Simulation summary

According to PET-OMAD-S+D3(BJ) (machine-learned potential), In2Al5Sb4As3 in R3m (at 1 GPa) has a V/N of 26.6 Å³/atom.
According to PBEsol+D3(BJ), yttrium fluoroselenide in P63mc has a V/N of 19.8 Å³/atom. Experiment gives YSeF (Pnma) a volume of 21.28 Å³/atom (diffraction).
At the HSE06+D3(BJ) level, InSe in C2/m shows a V/N of 27.7 Å³/atom.
According to DFT-PBEsol, LaNiAl3 in I4mm has a V/N of 18.9 Å³/atom.